crystal & space group & case & theory & calculated band-gap energy [eV] & lab value \\
\hline
Pb2SO5 & C2/m & -1% biaxial strain in the (001) plane & revPBE & 3.27 & - \\
Zr₂N₂ClBr & #25 & +0.8% (001) biaxial strain & LDA & 1.68 & - \\
Li₂HfMoO₆ & #148 & - & HSE06@PBE & 4.02 & - \\
ZrTiO4 & Cmmm & - & AM05+U & 2.38 & ZrTiO4 (alloy, Pbcn): band gap = 3.65 eV (diffuse reflectance at room temperature) \\
Sc₂TiS₄Cl₂ & #139 & - & LAK & 1.32 & - \\
ordered K₀.₈Na₀.₂Cl & #166 & under biaxial strain of +2.4% in the (0001) plane, other dimensions fixed & PBEsol & 4.63 & - \\
MgO & Pm-3n & -1% biaxial strain in the (001) plane & PBE0 & 5.14 & unstrained MgO (phase not stated): band gap = 7.8 eV (bulk value, approximate) \\
Zr₂V₂GeSi & #99 & - & optB88-vdW & 0.00 & - \\
ordered Sc₀.₅In₀.₅N & #166 & -0.75% [0001] uniaxial strain & GW (G0W0 from PBE) & 2.73 & - \\
Al₂NP & #156 & in the unit cell of Ga₂NP & WC & 0.00 & - \\
Al4PAs3 & Amm2 & +1.5% biaxial strain in the (001) plane & LDA & 1.33 & - \\
wurtzite CdTe & P63mc & - & HSE06 & 1.62 & CdTe (wurtzite, P63mc): band gap = 1.53 eV (nanostructure, micro-photoluminescence) \\
Sr2AlNbO6 & P4/mmm & - & HSE06@PBE & 2.50 & - \\
Sb₂Te₃ & - & ultrathin sheet & BLYP & 0.62 & - \\
zinc-blende Si₀.₅Ge₀.₅ & - & under biaxial strain of +1.6% in the (001) plane, other dimensions fixed & HSE06@PBE & 0.95 & Si0.5Ge0.5 (alloy, amorphous): optical gap = 1.45 eV (film, hydrogenated a-Si,Ge:H, about 50 at.% Ge, glow discharge, Tauc plot) \\
La₄MgOS₆ & #186 & +1% [0001] uniaxial strain & PBE0 & 4.58 & - \\
Bi-IV & Cmce & -0.8% biaxial strain in the (001) plane & PBEsol & 0.00 & Bi (phase not stated): band gap = 0.8 eV (monolayer, planar honeycomb bonded to SiC(0001), topologically nontrivial gap) \\
AgBP₂S₆ & - & ultrathin sheet, +1.5% equibiaxial in-plane strain & PBE0@PBE & 2.99 & - \\
Zn3As2 & P42/nmc & - & LDA & 0.00 & Zn3As2 (α): band gap = 0.93 eV (298 K) \\
Cd2SeTe & R3m & +1% biaxial strain in the (0001) plane & PBE0@PBE & 1.60 & - \\
ordered Sc₀.₇₅Ga₀.₂₅N & #123 & - & PBEsol & 0.20 & - \\
wurtzite ZnS & #186 & +3% strain along [11̄00], no Poisson relaxation & LDA & 1.66 & unstrained ZnS (2H, P63mc): band gap = 3.91 eV (2 K, gap at Gamma) \\
YMnAs₂ & #129 & - & LDA & 0.00 & - \\
zinc-blende InP & F-43m & -1.5% uniaxial strain along [110] & HSE06@PBE & 1.29 & unstrained InP (F-43m): band gap = 1.3 eV (300 K) \\